DFT results

## Ba3Nb2Mo2O12 (space group I-42d)
DFT-PBEsol results
theoretical band gap: 0.00 eV

## YPtGe (space group Pnma)
DFT (r2SCAN) results
energy given off on taking up N2: 2.56 eV per molecule
mass that the first step takes up as N2: 2.0 %

## TaSnGaS₅ (space group P3̄), no spin
r2SCAN+rVV10 results
volume: 21.7 Å³/atom

## As2Te3 (space group I213)
DFT (r2SCAN) results
volume: 57.2 Å³/atom
measured: As2Te3 (C2/m): volume 28.35 Å³/atom (300 K, diffraction)

## Ca2Cu2O5 (space group Pna21)
DFT (r2SCAN) results
density: 4.12 g/cm³
cohesive energy: 4.78 eV/atom

## AlGa₂Ru₄Cr (space group I4/mmm)
DFT (r2SCAN) results
density: 9.68 g/cm³
energy above competing phases: 7 meV/atom
cohesive energy: 5.10 eV/atom
states at Fermi level: 1.03 per eV per atom

## AuMgAs (space group Pnma)
r2SCAN+rVV10 results
bulk modulus: 88 GPa

## lithiated spinel CoLiO₂
r2SCAN+U results
bulk modulus: 176 GPa
measured: CoLiO2 (R-3m): bulk modulus 149 GPa

## MnTiAs (space group P6̄2m)
DFT (r2SCAN) results
theoretical band gap: 0.00 eV

## Mo₄Ga₂O₉ (space group P3̄)
r2SCAN+U results
energy of formation: -1.99 eV/atom

## B3PS2 (space group R3m)
derived from diffusion Monte Carlo on cohesion (with LDA's fixed nodes) and from the RPA on formation and cohesion (on r2SCAN's orbitals) results
shortfall of the RPA's cohesive energy: 0.29 eV per atom

## Re₃HSe₄ (space group P1̄)
hybrid DFT (HSE06) results
theoretical band gap: 1.80 eV

## CoTa2O7 (space group P-1)
HSE06+D3 results
largest atomic moment: 2.63 μB
magnetisation: 0.00 T

## GaPd₆Hf(201) surface (space group P4/mmm)
DFT (r2SCAN) results
work function: 4.64 eV

## CuPt₄Fe₃(112) surface (space group P4/mmm)
DFT (r2SCAN) results
surface energy: 1.83 J/m2

## CrGa₂ScSe₆ (space group Cm)
r2SCAN+rVV10 results
density: 4.98 g/cm³
energy above competing phases: 15 meV/atom
cohesive energy: 4.07 eV/atom

## MnPo2 (space group P-3m1)
DFT (r2SCAN) results
self-consistent anisotropy field in r2SCAN: 93.4 T
self-consistent magnetic hardness κ in r2SCAN: 10.47
self-consistent bound on the energy product in r2SCAN: 36 kJ/m³
magnetisation μ0M in r2SCAN: 0.43 T

## Mg₁₀Bi₂Te₇ (space group Cmc2₁)
r2SCAN+rVV10 results
energy of formation: -0.79 eV/atom

## VSe (space group R3̄m)
r2SCAN+rVV10 results
density: 5.88 g/cm³
energy above competing phases: 40 meV/atom
cohesive energy: 4.84 eV/atom

## In₂Ru₃La₅ (space group I2₁3)
DFT (r2SCAN) results
energy given off on taking up H2: 1.64 eV per molecule
mass that the first step takes up as H2: 0.49 %

## Fe₆La₄O₁₅ (space group Cm)
hybrid DFT (HSE06) results
theoretical least direct gap: 3.28 eV
density: 5.50 g/cm³
energy above competing phases: 52 meV/atom

## CuMnP(101̄1) surface (space group P6̄2m)
DFT (r2SCAN) results
surface energy: 0.93 J/m2

## PtTi₃P₂ (space group Pmma)
r2SCAN+rVV10 results
volume: 15.7 Å³/atom

## NiCa₄O₅ (space group Pmma), transition: Néel
HSE06 fit to orders results
Curie-Weiss temperature by the fit to orders in HSE06: 5 K